How well do first-principles methods describe Th3N4 (R-3m)?

### Band gap
| source | value | notes |
|---|---|---|
| HSE06+D3 | 2.30 eV | calculated |
| BLYP | 1.65 eV | calculated |
| vdW-DF3-opt2 | 1.38 eV | calculated |
| GGA-PBEsol | 1.31 eV | calculated |
| r²SCAN | 1.78 eV | calculated |
| PBE0 | 3.11 eV | calculated |
| DD-RSH-CAM with spin-orbit coupling | 2.40 eV | calculated |
| GGA-PBE | 1.45 eV | calculated |
| vdW-DF2 | 1.68 eV | calculated |
| rVV10 | 1.46 eV | calculated |
| LDA | 1.28 eV | calculated |
| GW (G0W0@r2SCAN) | 2.49 eV | calculated |
| r2SCAN+D4 | 1.77 eV | calculated |
| DD-r2SCANH with spin-orbit coupling | 2.46 eV | calculated |
| expt. | 1.7 eV | - |

### Density
| source | value | notes |
|---|---|---|
| r2SCAN+rVV10 | 10.6 g/cm³ | calculated |
| GGA-PBEsol | 10.82 g/cm³ | calculated |
| HSE06+D3 | 10.97 g/cm³ | calculated |
| HSE06 | 10.63 g/cm³ | calculated |
| r2SCANh | 10.53 g/cm³ | calculated |
| r²SCAN | 10.5 g/cm³ | calculated |
| GGA-PBE | 10.47 g/cm³ | calculated |
| expt. | 10.54 g/cm³ | Al4C3 type, 298 K, X-ray density, X-ray powder diffraction |

### Volume
| source | value | notes |
|---|---|---|
| RPBE | 17.36 Å³/atom | calculated |
| HSE06 | 16.79 Å³/atom | calculated |
| r2SCAN+D4 | 16.86 Å³/atom | calculated |
| BLYP | 17.81 Å³/atom | calculated |
| LDA | 16.19 Å³/atom | calculated |
| GGA-PBEsol | 16.48 Å³/atom | calculated |
| r²SCAN | 17 Å³/atom | calculated |
| HSEsol | 16.47 Å³/atom | calculated |
| vdW-DF2 | 18.27 Å³/atom | calculated |
| PET-MAD (a learned potential that was trained on r2SCAN), at its own relaxed structure and not DFT's | 16.64 Å³/atom | calculated |
| GGA-PBE | 17.05 Å³/atom | calculated |
| PBE0 | 16.82 Å³/atom | calculated |
| AM05 | 16.52 Å³/atom | calculated |
| optB88-vdW | 17.06 Å³/atom | calculated |
| expt. | 16.96 Å³/atom | diffraction |
| expt. | 16.94 Å³/atom | diffraction |